Computed values

1. hexagonal I1 N1 Pr2 (space group P6_3/mmc): isotropic Eliashberg theory in r²SCAN superconducting critical temperature Tc (isotropic Migdal–Eliashberg, r2SCAN) 0.0 K
2. orthorhombic O6 Sb1 Ti1 Y1 (space group Pna2_1): Meep, on r²SCAN with the gap of HSE06 flat-lens zone efficiency η under 532 nm illumination 32.2 %
3. Li3LuI6 (space group C2): DFT-HSE06 calculated smallest direct gap 4.52 eV
4. tetragonal Ag2 Cu2 S4 Ti1 (space group I-42m): a model fitted to full electron-phonon transport (PBEsol, on bands fitted to HSE06's, with spin-orbit coupling) (remark: not converged) maximum p-type power factor (direction-averaged, from a model fitted to full matrix elements) 22 μW/(cm K²), n-type PF_max (averaged over directions, model fitted to full electron-phonon matrix elements) 23 μW/(cm K²)
5. BaSnSi3O9 (space group P-6c2): r²SCANh atomic volume 13.9 Å3/atom; vs measured: volume = 13.77 Å³/atom (diffraction)
6. 3R-MoSe2: rev-vdW-DF2 total magnetic moment per atom 0.00 Bohr magnetons per atom
7. (001)-oriented orthorhombic Hf2 N1 Zn1 surface (space group Cmcm): r²SCAN+rVV10 work function Φ 3.61 eV
8. rhombohedral O24 P6 Sn3 W1 (space group R3): G0W0 with the Bethe-Salpeter equation (from r²SCAN) calculated optical gap E_opt from G_0W_0 plus the Bethe-Salpeter equation 4.04 eV, lowest zero-momentum exciton energy EX (G0W0/BSE) 4.07 eV, calculated binding energy of the exciton associated with the optical gap 1.48 eV